Task: estimate the SCAN result for magnesium chromate (space group Cmcm, orthorhombic).
Answer: calculated band-gap energy 2.5 eV

Task: estimate the HSE result for Sc3As2 (space group R-3m, rhombohedral).
Answer: calculated band-gap energy 0.0 eV

Task: estimate the HSE03 result for AlTlSb2 (space group I-42d, tetragonal).
Answer: calculated band-gap energy 0.2 eV

Task: estimate the MN12-SX result for HfSiC2 (space group P3m1, trigonal) (+0.5% uniaxial strain along [0001]).
Answer: calculated band-gap energy 2.0 eV

Q: What does HSE give for LaPt5P (space group P4/mmm, tetragonal)?
A: The calculated band-gap energy is 0.0 eV.

Q: What does HSE give for W2Al3 (space group P4/m, tetragonal)?
A: The calculated band-gap energy is 0.0 eV.

Task: estimate the HSE result for K2Na2SiO4 (space group C2/m, monoclinic).
Answer: calculated band-gap energy 2.0 eV

Task: estimate the RS-DDH result for BeO (space group P42/mnm).
Answer: calculated band-gap energy 10.6 eV
In experiments on BeO (wurtzite, P63mc), the band gap is 10.6 eV.

Task: estimate the r²SCAN result for RbAlC2O6 (space group R-3, rhombohedral) (on the lattice of KAlC2O6).
Answer: calculated band-gap energy 5.3 eV

Q: What does r²SCANh give for ScY2N3 (space group Immm, orthorhombic)?
A: The calculated band-gap energy is 1.1 eV.

Q: What does BLYP give for Rh2In2Sn (space group P-3m1, trigonal)?
A: The calculated band-gap energy is 0.0 eV.

Task: estimate the DD-RSH-CAM result for Ag4TeS7 (space group P1) (+3.6% biaxial strain in the (001) plane, other dimensions held).
Answer: calculated band-gap energy 2.9 eV

Q: What does r²SCAN give for Sr9Te2Se (space group C2/m, monoclinic)?
A: The calculated band-gap energy is 0.0 eV.

Q: What does HSE give for ZnHg4Se2Te3 (space group I-4m2, tetragonal)?
A: The calculated band-gap energy is 0.2 eV.

Task: estimate the HSE result for Al3N2P (space group P31m).
Answer: calculated band-gap energy 2.3 eV

Q: What does HISS give for HfWSe4 (space group C2/m, monoclinic)?
A: The calculated band-gap energy is 0.0 eV.

Q: What does M08-SO give for Al2SnSe (space group I-42d, tetragonal) (+2% biaxial strain in the (110) plane)?
A: The calculated band-gap energy is 3.1 eV.

Q: What does SCAN+rVV10 give for TaNO (space group C2/m) (-4.5% uniaxial strain along [001], other dimensions held)?
A: The calculated band-gap energy is 2.6 eV.
In the lab, unstrained TaNO (C2/m) shows an optical gap of 2.15 eV (roughly, at an unstated temperature).

Task: estimate the HISS result for ScCu3 (space group Fm-3m, cubic).
Answer: calculated band-gap energy 0.0 eV

Q: What does HISS give for FeRhNi4 (space group Amm2, orthorhombic)?
A: The calculated band-gap energy is 0.0 eV.

Task: estimate the HISS+SOC result for Mg2Ge2P3Sb (space group C2).
Answer: calculated band-gap energy 1.9 eV

Task: estimate the HSE result for TlLaTe2 (space group R3m, rhombohedral).
Answer: calculated band-gap energy 1.5 eV

Task: estimate the GW (G0W0 from HSE06) result for Sr2CaO3 (space group P-3m1) (-0.5% biaxial strain in the (0001) plane).
Answer: calculated band-gap energy 5.7 eV

Q: What does WC give for L12 Pt3Sn (+2% biaxial strain in the (001) plane, other dimensions held)?
A: The calculated band-gap energy is 0.0 eV.